DFT results

alpha-quartz O2Si [P3221]
functional: WC
calculated smallest direct gap: 5.994 eV
lab value: O2Si (P42/mnm): optical gap 8.75 eV (single crystal, 290 K, optical absorption threshold)

S2SeZn3 [P3m1]
functional: B3LYP
calculated smallest direct gap: 2.705 eV

In2GaP3 [P3m1], on the lattice of In2GaAs3
functional: GGA-PBEsol
remark: doubtful: the gap is so narrow that the bands may be crossed or inverted
calculated smallest direct gap: 0.036 eV

CsNbO3 [Amm2]
functional: HSE
calculated smallest direct gap: 5.774 eV